Computed values

B2 NiMn [Pm3̄m] | LDA | electronic density of states near the Fermi level (within about 0.2 eV): 1.021 states/eV per atom | mean carrier speed at the Fermi energy: 3.053 10⁵ m/s | spin polarization around the Fermi energy: -32.04 % | highest spin magnetic moment among all atomic sites: 3.175 Bohr magnetons
Ba2LaZrO6 [C2/m], -1.6% uniaxial strain along [010] | MACE-MPA-0 (machine-learned potential) | lowest Γ-point phonon frequency excluding acoustic modes (imaginary reported as negative): 48.04 1/cm
NaAgN2O6 [R-3] | DD-r2SCANH | calculated E_g: 6.1 eV
Sc₂Te [I4/mmm], ε_biax = +3% in the (001) plane, all other strains zero | HSE | electronic density of states near the Fermi level (within about 0.2 eV): 0.842 states/eV per atom | energy relative to the unstrained structure: 21.11 meV/atom | mean biaxial stress (tension positive): 4.599 GPa
Sn₂ZnN [P6₃/mmc], lattice parameters set to Ti₂ZnN values | HSE | electronic density of states near the Fermi level (within about 0.2 eV): 0.261 states/eV per atom
AgCuCdSiSe₄ [I4̄], +3.6% uniaxial strain parallel to [110] | WC | calculated direct band gap: 0.181 eV
YTiPO [P4/nmm] | SevenNet-l3i5 (machine-learned potential) | V/N: 17 Å^3/atom
BaAg2Ga [R-3m] | LDA | enthalpy of formation: -0.3 eV/atom
BaMgAl [I4/mmm], +2% uniaxial strain parallel to [110] | HSEsol | calculated E_g: 0.0 eV
Ni3InAl2 [P4/mmm] | r2SCAN+rVV10 | electronic density of states near the Fermi level (within about 0.2 eV): 0.354 states/eV per atom
RhNi₄Al₅ [P4/mmm] | PET-OMat-S (machine-learned potential) | enthalpy of formation: -0.7 eV/atom
HfMg5 [Cmmm] | HSE | electronic density of states near the Fermi level (within about 0.2 eV): 0.456 states/eV per atom
MoN [P-62m] | GGA-PBEsol | V/N: 11 Å^3/atom [experiment: MoN (P63mc): volume 10.01 Å³/atom (diffraction)]
CrRu2 [Cmmm], on the lattice of CrAu2 | GGA-PBEsol | electronic density of states near the Fermi level (within about 0.4 eV): 1.139 states/eV per atom | highest Γ-point phonon frequency of the simulation cell: 206.2 1/cm | highest spin magnetic moment among all atomic sites: 2.993 Bohr magnetons
Zr₂Mo₃Cr [R3̄m] | r²SCAN | electronic density of states near the Fermi level (within about 0.4 eV): 0.641 states/eV per atom | highest Γ-point phonon frequency of the simulation cell: 325.9 1/cm
PtNiCu₆ [P4/mmm] | r²SCAN | phonon-limited basal-plane resistivity at room temperature: 3.591 μΩ-cm | c-axis ρ_e-ph at room temperature: 3.516 μΩ-cm | total EPC strength λ: 0.118 | mean free path l_e of conduction electrons at room temperature: 26.50 nm
ordered GaTe₀.₅S₀.₅ [P6₃mc], 3 GPa | LDA | lowest Γ-point phonon frequency excluding acoustic modes (imaginary reported as negative): 27.80 1/cm
SrCuSb [P6₃/mmc] | optB86b-vdW | calculated E_g: 0.0 eV
ordered Mo₀.₂₅W₀.₇₅O₂ [Pm3̄m] | SevenNet-l3i5 (machine-learned potential) | Debye characteristic temperature from elastic data: 357.0 K
wurtzite cadmium sulfide [P6₃mc], +2% uniaxial strain parallel to [0001] | r²SCAN | static k value: 9 [experiment: unstrained CdS (P63mc): static permittivity 9.4 (low frequency)]
SrAlGaB₂O₇ [R3], biaxially strained by -3% in the (0001) plane | HSE (remark: without LO-TO splitting) | ω_max(Γ): 1336 1/cm
zincblende magnesium selenide | DD-r2SCANH | calculated E_g: 4.6 eV [experiment: band gap 4.05 eV (zinc blende, 300 K)]
HgMn₃Se₃Te [P3m1] | r2SCAN+rVV10 (remark: not the ground state) | magnetization M: 1.9 μB/atom
Sc2SbBi [P63/mmc] | HSE | bulk modulus B: 68 GPa
Ag₂POF₅ [Imm2] | r²SCAN | enthalpy of formation: -1.9 eV/atom
Ca3SeC3 [Cmmm], +1.5% uniaxial strain along [010] | vdW-DF-C09 (remark: without LO-TO splitting) | ω_max(Γ): 1650 1/cm
ordered NaHgTe₀.₅Se₀.₅ [C2/m] | LMBJ | calculated E_g: 1.7 eV
WTaAl₂ [Cmmm] | SevenNet-0 (machine-learned potential) (remark: doubtful: it relaxed to a cell whose proportions differ from the given one's by over 8%) | Hill shear modulus: 34.78 GPa | modulus of elasticity (Hill average): 98.44 GPa | Poisson's ratio (Voigt–Reuss–Hill average): 0.415 | speed of sound (longitudinal, polycrystalline): 4.721 km s⁻¹ | transverse elastic wave velocity in the polycrystal: 1.797 km s⁻¹ | Debye characteristic temperature from elastic data: 240.1 K
Mg₂ZnO₃ [P6̄m2], biaxially strained by +1% in the (0001) plane | GW (G0W0 from r2SCAN) | calculated direct band gap: 4.617 eV
AsSbSeTe₂ [C2/m] | r2SCAN+D3(BJ) | lowest Γ-point phonon frequency excluding acoustic modes (imaginary reported as negative): 31.54 1/cm
CaC2-type barium peroxide, +0.75% uniaxial strain parallel to [001] | r²SCAN | energy relative to the unstrained structure: 0.361 meV/atom | stress along the uniaxial loading direction (positive for tension): 0.914 GPa
La2CCl [R-3m] | LAK | V/N: 24 Å^3/atom [experiment: volume 23.54 Å³/atom (diffraction)]